Ga₂PAs (Pm), +1.2% biaxial strain in the (010) plane; SevenNet-l3i5 (machine-learned potential); volume: 22.5 Å³/atom
Mg2Zn3O5 (R3m); MACE-MPA-0 (machine-learned potential); ΔHf: -2.04 eV/atom
alpha-cristobalite germanium oxide (P4₁2₁2); LAK (remark: doubtful: it includes the strain energy of another functional's geometry); energy difference ΔE with respect to the P63/mmc phase: -142.9 meV per atom
Cd₂SSe (P3m1), -1.5% uniaxial strain along [0001]; GGA-PBE; computed VBM–CBM gap: 0.72 eV
Hg₂Zn₂SeSTe₂ (P3m1); PW91; computed VBM–CBM gap: 0.00 eV
SnSi₇C₈ (P3m1); GFN1-xTB (tight binding); hole conductivity effective mass (directional harmonic mean): 1.262 mₑ
SiS₂ (silicon(IV) sulfide) (P2₁/c), +1.5% biaxial strain in the (100) plane; PBE+D3(BJ) (remark: without LO-TO splitting); highest phonon wavenumber at q = 0 (without LO–TO splitting): 588 cm^-1 [experiment: unstrained SiS2 (bulk chain structure of edge-sharing tetrahedra, Ibam): highest zone-centre phonon 630 cm⁻¹ (Raman)]
Ga₂TeSe, ultrathin sheet, +1% biaxial strain in its plane; HSE; computed lowest direct bandgap: 2.082 eV
Ni₃Sn₂Bi₂ (Cm), at 9 GPa; GGA-PBE; mean density of states in a window of roughly ±0.2 eV centred on EF: 0.392 states/eV per atom
Ti₂Ni (Fd-3m), +1.2% uniaxial strain along [001]; GGA-PBEsol; mean density of states in a window of roughly ±0.4 eV centred on EF: 1.467 states/eV per atom; E_strain: 0.759 meV per atom; σ_uniaxial (tensile > 0): 1.329 GPa
Mg₃P₂ (trimagnesium diphosphide) (Pn-3m); r²SCAN; ΔHf: -0.62 eV/atom [experiment: Mg3P2 (cubic, Ia-3): formation enthalpy -466 kJ/mol]
Nb₂Mo₂CN₃ (P2/m), +2% uniaxial strain along [010], other dimensions held; GGA-PBE; average distance from each atom to its closest neighbor: 2.191 angstrom; smallest first-neighbour distance of carbon: 2.185 angstrom; maximum distance from C to its first-shell neighbors: 2.207 angstrom
SrTiO₃ (strontium titanium oxide) (P4mm), +1.6% biaxial strain in the (001) plane; revPBE; average electron effective mass: 0.65 mₑ [experiment: SrTiO3 (Pm-3m): electron mass 1.5 mₑ (a cyclotron mass, at a low temperature, by quantum oscillations, on electron-doped single crystals)]
NbW₂Ge₃Si₃ (I4mm); PET-OMat-S (machine-learned potential); volume: 14.9 Å³/atom
Zn₃As₂ (trizinc diarsenide) (Pn-3m); GGA-PBE (remark: doubtful); mean density of states in a window of roughly ±0.2 eV centred on EF: 0.165 states/eV per atom
Al₃Ga₂PAs₄ (R3m); PET-OMat-S (machine-learned potential); shear modulus (VRH average): 40.78 GPa; Young's modulus E in the Hill approximation: 101.6 GPa; elastic stiffness coefficient c11: 128.5 GPa; elastic stiffness coefficient c12: 40.15 GPa; elastic stiffness coefficient c13: 31.48 GPa; elastic stiffness coefficient c33: 136.7 GPa